{"compound": "cubic Laves phase CePt₂", "method": "BEEF-vdW", "Ce spin magnetic moment m_s [μ_B]": 1.03}
{"compound": "α-cerium dicarbide", "method": "HSE06+D3", "Ce spin magnetic moment m_s [μ_B]": 0.93, "measured": "ordered moment 1.74 μB (for Ce, 5 K, neutron powder diffraction)"}
{"compound": "Tl₂CeP₂S₇", "space_group": "P2₁/c", "method": "rVV10", "Ce spin magnetic moment m_s [μ_B]": 0.95}
{"compound": "CeCu₂Si₂", "space_group": "I4/mmm", "method": "LDA", "Ce spin magnetic moment m_s [μ_B]": 0.00, "measured": "ordered moment 0.1 μB (for Ce, spin-density wave, stoichiometric, approximate, neutron scattering)"}
{"compound": "filled skutterudite CeFe4P12", "space_group": "Im-3", "method": "optB88-vdW", "Ce spin magnetic moment m_s [μ_B]": 0.00}
{"compound": "MgCu2-type cerium dialuminide", "method": "RPBE", "Ce spin magnetic moment m_s [μ_B]": 0.80, "measured": "ordered moment 0.89 μB (for Ce, maximum value in modulated-moment structure)"}